Compound  Symmetry  System  Functional  Remark  Result  measured
C2H6Cl5SeTa  Cmc21, No. 36  -  r2SCAN+D3(BJ)+SOC  doubtful: it includes the strain energy of another functional's geometry  heat of formation -0.78 eV per atom  -
Pt3Ti2  Cmcm, No. 63  on the lattice of Ti2Ni3  r2SCAN meta-GGA  -  average nearest-neighbor distance 2.520 Å; ⟨d⟩ from the Pt site to its 12 NNs 2.620 Å  -
LaYSc2O6  P4/mmm  -  MACE-MPA-0 (machine-learned potential)  -  atomic volume 13.2 Å3/atom  -
NiPtBi3  P21/m  at 2 GPa  r2SCAN meta-GGA  -  atomic volume 22.9 Å3/atom  -
SnZrSi2O8  I-4, No. 82  +3% biaxial strain in the (001) plane, other dimensions held  r2SCAN meta-GGA  -  median optical transition energy E_med 9.309 eV; elastic strain energy 31.21 meV atom⁻¹; mean in-plane normal stress in the tension-positive convention 16.41 GPa  -
tin ditelluride  I4/mcm, No. 140  on the lattice of PbTe2  GGA-PBEsol  -  bulk modulus K 36 GPa  -
X2-yttrium orthosilicate  -  -  r2SCAN meta-GGA  -  effective mass of electrons 0.59 m0  -
Pt2Ag5  I4/mmm, No. 139  -  r2SCAN meta-GGA  -  D_calc 13.31 g/cm³; average nearest-neighbor distance 2.818 Å; lattice parameter along the a axis 2.830 Å; lattice parameter c 28.96 Å; ⟨d⟩ from the Pt site to its 13 NNs 2.913 Å  -
W5NbMo2  Cmmm, No. 65  -  r2SCAN+SOC  -  heat of formation -0.02 eV per atom  -
Ga2AgPSe2  I-4m2, No. 119  -  WC  -  median optical transition energy E_med 3.978 eV  -
TaS2  Fmm2  on the lattice of TaSe2  rVV10  -  DOS within ~0.2 eV of EF 0.951 states/eV per atom; mean Fermi speed 2.044 10⁵ m/s  -
NiPt6Os  P4/mmm, No. 123  -  GGA-PBEsol  -  D_calc 20.56 g/cm³; average nearest-neighbor distance 2.719 Å; lattice parameter along the a axis 3.867 Å; lattice parameter c 7.668 Å; ⟨d⟩ from the Os site to its 12 NNs 2.731 Å  -
Nb2MoC  Cmcm, No. 63  on the lattice of MoCr2C  r2SCAN meta-GGA  -  average nearest-neighbor distance 2.171 Å; ⟨d⟩ from the Nb site to its 2 NNs 2.157 Å  -
Hf2Co6B  Fm-3m  -  vdW-DF2  -  calculated bandgap 0.00 eV  -
FeSi5  I4/mcm, No. 140  -3% biaxial strain in the (001) plane  MS-PBEl  -  atomic volume 12.4 Å3/atom  -
C7H8S  P21, No. 4  +2.4% biaxial strain in the (010) plane  rVV10  -  effective mass of electrons 1.36 m0  -
crystalline borazine (BNH2)  -  at 1.5 GPa  r2SCAN+D3(BJ)  -  lattice parameter along the a axis 5.111 Å; lattice parameter c 15.10 Å; D_calc 1.356 g/cm³; average nearest-neighbor distance 1.099 Å; shortest bond length from H to its first coordination sphere 1.008 Å; distance from H to its farthest first-shell neighbor 1.192 Å  BNH2 (tetragonal, P41212) at ambient pressure: a = 5.428, c = 16.279 Å (115 K), density 1.115 g/cm³ (115 K, calculated from lattice parameters)
PbSnO3  P4/mbm  -  r2SCAN meta-GGA  -  atomic volume 13.5 Å3/atom  PbSnO3 (Fd-3m): volume 15.39 Å³/atom (diffraction)
PbAl2GaLa2  P-6m2, No. 187  -  optB88-vdW  doubtful: it includes the strain energy of another functional's geometry  heat of formation -0.48 eV per atom  -
ZnRb2GeSe4  P4/nbm, No. 125  -  PBEsol+D3(BJ)  doubtful: it includes the strain energy of another functional's geometry  heat of formation -0.77 eV per atom  -
Ga2Cu2Sr  P4/nmm, No. 129  -  MACE-MPA-0 (machine-learned potential)  -  atomic volume 19.4 Å3/atom  -
Al8C2S7O  Cm  +1.5% biaxial strain in the (010) plane  GLLB-SC  -  calculated bandgap 3.91 eV  -
YCaPTe  R3m, No. 160  -  SG4  without LO-TO splitting  highest Γ-point phonon frequency 254 cm⁻¹  -
CuAg6  C2/m, No. 12  -  r2SCAN meta-GGA  -  lattice parameter along the a axis 12.10 Å; unit-cell edge length b 2.907 Å; lattice parameter c 6.999 Å; D_calc 10.20 g/cm³; average nearest-neighbor distance 2.773 Å; conventional unit-cell parameter β 109.9 deg  -